Simulation summary

orthorhombic HgBrI (space group Cmc2_1, orthorhombic) / HSE06+D3 / theoretical VBM–CBM gap 3.35 eV; vs experiment: HgBrI (alloy, Cmc21): band gap = 2.7 eV (approximate absorption edge from UV-vis diffuse reflectance)